DFT results

1. Hf2ZrGeO8 [C2/m]: DFT (LDA) computed band gap 1.9 eV
2. rock-salt ZrN [Fm-3m], +1.5% equibiaxial strain in (001): RPBE average volume per atom 13 Å3/atom; vs experiment: unstrained ZrN (Fm-3m): volume 11.99 Å³/atom (diffraction)
3. palladium platinum silicide (PdPt2Si3) [P4mm]: DFT (LDA) average volume per atom 14 Å3/atom
4. DyZnPO [R-3m]: DFT (r2SCAN) net magnetic moment μ 1.2 μB/atom